With HSE06, we obtain for Ni₂Al (#36) (external pressure of 2.5 GPa) a volume of 11.5 Å³ per atom.

Calculations on NbCoGe (P63mc) with HSE06 yield a formation energy of -0.32 eV per atom.

With r2SCAN, we obtain for KInS (#11) (under biaxial strain of +3% in the (001) plane) a static dielectric constant of 13.1.

Calculations on MoCu₂Al (#194) with PBEsol+SOC yield a net magnetic moment of 0.22 μB per atom.

With GAM, we obtain for La₃YS₆ (#156) (under biaxial strain of -1% in the (112̄0) plane) a volume of 26.6 Å³ per atom.

With HISS, we obtain for SnGe₂SiSe₈ (#81) a computed smallest direct gap of 3.099 eV and a hole mass (harmonic mean over directions) of 0.540 m_e.

With optPBE-vdW, we obtain for Ti2C (P-31m) a density of states within about 0.2 eV of the Fermi level of 1.082 states/eV per atom.

Calculations on Zr₂Ti₃MoC₆ (#123) with r2SCAN yield a density of 6.104 g/cm³, a mean distance to the nearest neighbour of 2.185 Å, a lattice constant a of 3.170 Å, a lattice constant c of 13.38 Å and a mean distance from the Mo site to its 6 nearest neighbours of 2.202 Å.

Calculations on HfNbMn₂ (#123) with r2SCAN+rVV10 yield a formation energy of -0.04 eV per atom.

Calculations on WGe2 (I4/mmm) (-0.75% uniaxial strain along [100]) with WC yield a computed band gap of 0.00 eV.

With LDA, we obtain for 3R-molybdenum(IV) selenide (-3% [112̄0] uniaxial strain) a computed band gap of 0.75 eV. When MoSe2 (3-layer polytype, R3m) is measured, the optical gap is 1.4 eV (nanostructure, 2 layers, 4 K, photoluminescence).

With PBEsol+SOC, we obtain for RbAlSi (P63/mmc) (on the lattice of KAlSi) a computed band gap of 0.24 eV.

Calculations on MgZnSe₂ (#166) (under biaxial strain of -2.4% in the (101̄0) plane) with ωB97X yield a computed band gap of 5.46 eV.

With HSE06, we obtain for Mo4GaGeC2 (P-6m2) a computed band gap of 0.00 eV.

Calculations on AlCu₃ (#47) with PBEsol yield a transverse speed of sound in a polycrystal of 2.459 km/s and an elastic Debye temperature of 359.3 K.

Calculations on BiInTe₂ (#166) with PET-OMAD-S (machine-learned potential) (remark: without LO-TO splitting) yield a highest zone-center phonon frequency of 108 cm⁻¹.

Calculations on Ga3BP4 (R3m) (+1% uniaxial strain along [0001]) with rVV10 yield a volume of 18.9 Å³ per atom.

Calculations on strontium dioxide (#15) with PBEsol yield a bulk modulus of 75 GPa.

With TM, we obtain for LaZnHfAs₃ (#11) a computed band gap of 0.00 eV.

With HSE06, we obtain for La₃FeSb (#99) a density of states within about 0.2 eV of the Fermi level of 0.641 states/eV per atom, a shear modulus (Hill average) of 27.20 GPa, a Young's modulus (Hill average) of 68.41 GPa, an elastic constant C11 of 65.35 GPa, an elastic constant C12 of 37.97 GPa and an elastic constant C13 of 28.28 GPa.

With r2SCAN+D3(BJ), we obtain for rhombohedral moly disulfide (+2% [0001] uniaxial strain) (remark: without LO-TO splitting) a highest zone-center phonon frequency of 471 cm⁻¹. Experimentally, unstrained MoS2 (P63/mmc) has a highest zone-centre phonon of 470 cm⁻¹ (300 K, infrared reflectivity).

With rev-vdW-DF2, we obtain for AuAgCu2 (I4/mmm) a volume of 14.6 Å³ per atom.

Calculations on In₃AlPAs₃ (#160) with LDA yield a formation energy of -0.27 eV per atom.

With LDA, we obtain for SnZnSe2 (P63mc) a formation energy of -0.43 eV per atom.

Calculations on HfSn2S3Se3 (P3m1) with optB88-vdW yield a lowest optical phonon at the zone centre (negative if imaginary) of 21.64 cm⁻¹.

Calculations on LiYSeTe (#160) with HSE06 yield a computed smallest direct gap of 3.001 eV.

Calculations on Cd3ZnHgSe4Te (Cm) with HSE06 yield a computed band gap of 1.16 eV.

With r2SCAN+SOC, we obtain for Hf₅C₂Ge₂Sn (#160) a computed band gap of 0.00 eV.

Calculations on Li₄Cl₃Br (#221) (under biaxial strain of +1.2% in the (001) plane) with PET-OMat-S (machine-learned potential) yield a volume of 18.3 Å³ per atom.

With PBEsol, we obtain for Sr₃SSe₂ (#164) a bulk modulus of 48 GPa.

With PBEsol, we obtain for Li₄Zr₂Se₃S₃ (#8) a density of 3.660 g/cm³, a mean distance to the nearest neighbour of 2.442 Å, a lattice constant a of 19.75 Å, a lattice constant b of 3.772 Å, a lattice constant c of 6.651 Å and a mean distance from the Li site to its 7 nearest neighbours of 2.867 Å.

Calculations on Ti₃Pt₃SnSi₂ (#44) with PET-OMat-S (machine-learned potential) yield a formation energy of -0.90 eV per atom.